First-principles data

When Mg3Sb2 (trigonal, CaAl2Si2-type, P-3m1) at ambient pressure is measured, the linear thermal expansion coefficient is 18.8 10⁻⁶/K (in the basal plane, 299 to 770 K, multi-temperature synchrotron powder XRD) and the linear thermal expansion coefficient is 24.2 10⁻⁶/K (along c, 299 to 770 K, multi-temperature synchrotron powder XRD). GGA-PBEsol gives trigonal Mg3Sb2 (magnesium antimonide) in P-3m1, No. 164 (at 3 GPa) (remark: doubtful) a linear thermal expansion coefficient perpendicular to the c axis at room temperature of 12.30 ppm/°C and a linear thermal expansivity along c at room temperature of 13.47 ppm/°C. As measured, Mg (P63/mmc) has a linear thermal expansion coefficient of 25 10⁻⁶/K (single crystal, in the basal plane). GGA-PBEsol gives hcp Mg in P63/mmc (remark: doubtful) a linear thermal expansion coefficient perpendicular to the c axis at room temperature of 21.91 ppm/°C.